Calculated properties

Calculations on LiNbS3 in R3c, #161 with PBEsol (remark: without LO-TO splitting) yield a highest phonon wavenumber at q = 0 (without LO–TO splitting) of 446 cm-1.
With PBEsol, we obtain for SrMg2P2 in P-3m1 a volume of 22.7 Å^3/atom.
Calculations on LuScO4 in Cm, #8 with SevenNet-0 (machine-learned potential) yield a G_VRH of 37.77 GPa, a Young's modulus E in the Hill approximation of 102.4 GPa, a Voigt-Reuss-Hill Poisson ratio ν_VRH of 0.355, a polycrystalline longitudinal elastic wave velocity vl of 4.965 km/s, a vt (polycrystal) of 2.353 km/s and an elastic Debye temperature θD of 349.0 K.
Calculations on TiFeTe in F-43m, #216 with r2SCAN yield a static dielectric constant κ of 35.4.
Calculations on Co2Al2GaSi in Imma, #74 with PBEsol yield an electronic density of states near the Fermi level (within about 0.4 eV) of 0.497 states/eV per atom, a DOS spin polarization near EF of 2.47 %, a G_VRH of 63.86 GPa, a Young's modulus E in the Hill approximation of 166.3 GPa, a maximum spin magnetic moment on a single atom of 0.058 Bohr magnetons and a Voigt-Reuss-Hill Poisson ratio ν_VRH of 0.302.
With WC, we obtain for NaSbS2 in Pm a formation energy from the elements of -0.72 eV atom⁻¹.
With MACE-MPA-0 (machine-learned potential), we obtain for CaPb2SnTe4 in P4/mmm, #123 (+2.4% biaxial strain in the (001) plane) a volume of 35.7 Å^3/atom.
Calculations on CaIn2O4 in Cmcm, #63 (+0.5% biaxial strain in the (100) plane) with r2SCAN+D4 yield an E_strained − E_unstrained of 0.651 meV/atom and an average in-plane stress (tensile positive) of 1.652 GPa.
Calculations on CsPbCO3F in P-6m2, #187 (+0.5% biaxial strain in the (0001) plane) with HSE06 yield a lattice parameter along the a axis of 5.470 Å, a c-axis lattice parameter of 4.985 Å, a mass per unit volume of 5.388 g/cm³, an average nearest-neighbour interatomic distance of 1.891 Å, a shortest bond length from C to its first coordination sphere of 1.283 Å and a longest C bond length in the first coordination shell of 1.283 Å. In experiments on unstrained CsPbCO3F (P-6m2), a = 5.389, c = 5.107 Å.
With PBEsol, we obtain for Zn3MoO6 in R3 (+1% biaxial strain in the (0001) plane) a static dielectric constant κ of 29.1.
With r2SCAN+D3(BJ)-ATM, we obtain for CuGaSeS in Cc, #9 a formation energy from the elements of -0.66 eV atom⁻¹.
Calculations on Ba2PbS3 in P-3m1 with r2SCAN+SOC yield a formation energy from the elements of -1.80 eV atom⁻¹.
With rVV10, we obtain for Sn2TeS2 in C2/m, #12 (remark: doubtful: the cell and its end members may not have kept one structure) a mixing energy relative to Sn2Te3 and Sn2S3 in the P-3m1 structure of 4.530 meV/atom.
Calculations on Cs2Rb2OIBr in I4mm with r2SCAN+D3(BJ)-ATM yield an electron effective mass of 0.38 m0.
With PBEsol, we obtain for Cr2N in P6_3/mmc, #194 a lowest q = 0 optical phonon frequency ν_opt (minus sign if imaginary) of 50.86 cm-1.
Calculations on Au (+3% biaxial strain in the (111) plane, other dimensions held) with HSE06 yield an electronic density of states near the Fermi level (within about 0.2 eV) of 0.243 states/eV per atom, an average vF of 16.09 10⁵ m/s, an E_strained − E_unstrained of 27.50 meV/atom and an average in-plane stress (tensile positive) of 7.417 GPa.
Calculations on InGa2Sb3 in P6_3mc, #186 with PET-OMAD-S (machine-learned potential) yield a B0 of 45 GPa.
Calculations on CaMgInZn3 in I4/mmm with PET-OMAD-S (machine-learned potential) yield a formation energy from the elements of -0.11 eV atom⁻¹.
With PBEsol, we obtain for Ti3Cu in Fm-3m, #225 a volume of 14.9 Å^3/atom. When Ti3Cu (P4/mmm) is measured, the volume is 15.53 Å³/atom (diffraction).
With PET-OMat-S (machine-learned potential), we obtain for Nb3CrC4 in Pm-3m, #221 (+1% biaxial strain in the (001) plane) a lowest q = 0 optical phonon frequency ν_opt (minus sign if imaginary) of 96.65 cm-1.
Calculations on B4N2PAs in P3m1, #156 (at 12 GPa) with PBEsol (remark: without LO-TO splitting) yield a highest phonon wavenumber at q = 0 (without LO–TO splitting) of 1020 cm-1.
Calculations on Rb2TeO2F4 in I4/m (-2.4% uniaxial strain along [001]) with PBEsol yield a static dielectric constant κ of 5.6.
Calculations on Mg4GeSe5 in I4/m, #87 with r2SCAN yield a volume of 21.0 Å^3/atom.
With Stillinger-Weber (force field), we obtain for zinc blende CdS (+2.25% shear strain between [001] and [110]) an E_strained − E_unstrained of 1.827 meV/atom and a shearing stress of 1.048 GPa.
With DD-RSH-CAM, we obtain for half-Heusler ZrNiGe (+3% biaxial strain in the (001) plane) a calculated bandgap energy of 0.24 eV.
Calculations on TiZrGe2As2 in P4mm, #99 with HSE06 yield an electronic density of states near the Fermi level (within about 0.2 eV) of 0.287 states/eV per atom, a G_VRH of 83.77 GPa, a Young's modulus E in the Hill approximation of 204.8 GPa, an elastic tensor component C11 of 230.6 GPa, an elastic tensor component C12 of 78.71 GPa and an elastic tensor component C13 of 58.61 GPa.
Calculations on Mo2C in P-3m1, #164 with HSE06 yield an electronic density of states near the Fermi level (within about 0.2 eV) of 0.394 states/eV per atom and an average vF of 7.545 10⁵ m/s.
Calculations on AlInN2 in P-4m2, #115 (+1% uniaxial strain along [100]) with r2SCAN+D3(BJ) yield a volume of 12.7 Å^3/atom.
Calculations on ZrTi2GeO8 in I-4, #82 (on the lattice of Hf2ZrGeO8) with PBEsol yield a lowest q = 0 optical phonon frequency ν_opt (minus sign if imaginary) of 93.03 cm-1.
With PBEsol, we obtain for NaICl2 in C2/c an elastic Debye temperature θD of 146.5 K.
With r2SCAN, we obtain for Rb2AuBr in R-3m, #166 a lowest q = 0 optical phonon frequency ν_opt (minus sign if imaginary) of 48.63 cm-1, a ⟨ε∞⟩ of 2.983, a long-wavelength refractive index n∞ averaged over polarisation directions of 1.727 and an optical birefringence (extraordinary minus ordinary) of -0.039.
Calculations on Cu2CdSiS4 in Pc, #7 with r2SCAN yield a formation energy from the elements of -0.65 eV atom⁻¹.